Calculations on Zr2S3O in Pmc21 with r2SCAN+D3(BJ)-ATM (remark: doubtful: the cell and its end members may not have kept one structure) yield an energy of mixing from ZrO2 and ZrS2 in the Pnma structure of 47.62 meV/atom. With GFN1-xTB (tight binding), we obtain for zincblende SiC a highest zone-centre vibration of the computed cell of 712.9 cm⁻¹ and an energy of mixing from Si and C in the Fd-3m structure of 27.36 meV/atom. With r2SCAN meta-GGA, we obtain for Hf1 N6 Ti5 in P-1 a lattice constant a of 3.037 Å, a lattice constant b of 6.070 Å and a lattice constant c of 6.795 Å. Calculations on Cu1 S2 (001) in Pa-3 (slab thickness = 8.6 Å) with GGA-PBE (remark: doubtful: it includes the strain energy of another functional's geometry) yield a surface energy of 0.10 J/m2. Calculations on Cd1 Mg1 O3 Zn1 (11-20) in P3m1 (slab thickness = 5.0 Å) with vdW-DF-C09 yield an electron affinity of 3.86 eV. Calculations on a 2D sheet of Ge1 Sb2 Te4 in R3m (thickness of 2 layers) with r2SCAN+rVV10 (remark: doubtful: so small a gap may close between the k-points) yield a calculated band gap of 0.03 eV. Calculations on a 2D sheet of Sb2 Se1 Te2 in Cm (thickness 1 layer) with MACE-MPA-0 (machine-learned potential) (remark: doubtful: it includes the strain energy of another functional's geometry) yield a formation energy of -0.18 eV/atom. Calculations on C6 Hf1 Si3 Ti2 in Cm with GGA-PBE yield a shortest distance between two atoms of 1.910 Å. With GGA-PBE, we obtain for Ge5 S1 Se1 Te3 (010) in Cm (slab thickness = 4.1 Å) an electron affinity of 3.97 eV. With DFT-LDA, we obtain for As1 In2 P1 (11-20) in R-3m (slab thickness = 7.8 Å) a density of states within about 0.2 eV of the Fermi level of 0.436 states/eV per atom. With GGA-PBE, we obtain for a 2D sheet of Pt1 S4 Sn1 a calculated band gap of 1.24 eV. With GGA-PBE, we obtain for an Al dopant on a Si site (Al(Si)) (site 1 of 2) in C2 Si1 Ti1 in P3m1 (1 in every 8 substituted) (remark: doubtful: the moment doesn't fit the electron count, so bands are partly filled on this k-mesh) a net spin moment of the cell of 0.678 μB and a largest spin moment on one atom of 0.034 μB. With PBE+D3(BJ), we obtain for Mo4 S6 Se1 Te1 in P3m1 a lattice constant a of 3.203 Å and a lattice constant c of 24.66 Å. As measured, BeF2 (P6222) has a volume of 12.43 Å³/atom (diffraction). Calculations on BeF2 in P6222 with r2SCAN meta-GGA yield a volume of 12.1 Å³/atom. Calculations on Mo1 Se3 Y1 in P3m1 with PBE+D3(BJ) yield a density of states within about 0.2 eV of the Fermi level of 0.486 states/eV per atom, a spin polarisation near the Fermi level of 0.06 % and a largest spin moment on one atom of 1.025 μB. With DFT-LDA, we obtain for w-BN (10-10) in P63mc (slab thickness = 6.6 Å) (remark: doubtful: it includes the strain energy of another functional's geometry) a surface energy of 0.68 J/m2. With GGA-PBEsol, we obtain for Sb substituting for Sn in Ag6InSn in P4/mmm (under +3% of biaxial strain in the (001) plane, 1 in 4) (remark: doubtful) a density of states within about 0.4 eV of the Fermi level of 0.261 states/eV per atom. With GGA-PBEsol, we obtain for a neutral N monovacancy (V(N)) in Ge3 N4 in I-43d (28-atom simulation cell) a mean outward shift of the defect site's first shell of neighbours of -0.093 Å and a largest shift of a host atom of 0.127 Å. Calculations on Mn1 S2 Zn1 in P3m1 with GGA-PBE yield a lattice constant a of 3.909 Å and a lattice constant c of 12.83 Å. With PET-MAD-S 1.6+D3(BJ) (machine-learned potential), we obtain for Ga1 In5 Se6 in Cm a lowest optical phonon at the zone centre (negative if imaginary) of 38.16 cm⁻¹. Calculations on a Pb dopant on an As site (Pb(As)) in As1 Pt1 Sr1 in P63/mmc (1 in every 8 substituted) with AM05 (remark: doubtful) yield a density of states within about 0.4 eV of the Fermi level of 0.589 states/eV per atom. Calculations on an In dopant on a Si site (In(Si)) in Ge1 Si1 in R-3m (1 in every 14 substituted) with DFT-LDA yield a lattice constant a of 3.914 Å, a lattice constant c of 19.29 Å, a mean distance from the doped site to its 4 nearest neighbours of 2.531 Å and a change in volume per atom of 1.874 %. With GGA-PBE, we obtain for As2 Ga3 P1 (11-20) in P3m1 (slab thickness = 7.9 Å) an ionization energy of 5.11 eV. Calculations on C4 Nb1 Ta3 in P-6m2 with GGA-PBE yield a density of states within about 0.4 eV of the Fermi level of 0.398 states/eV per atom.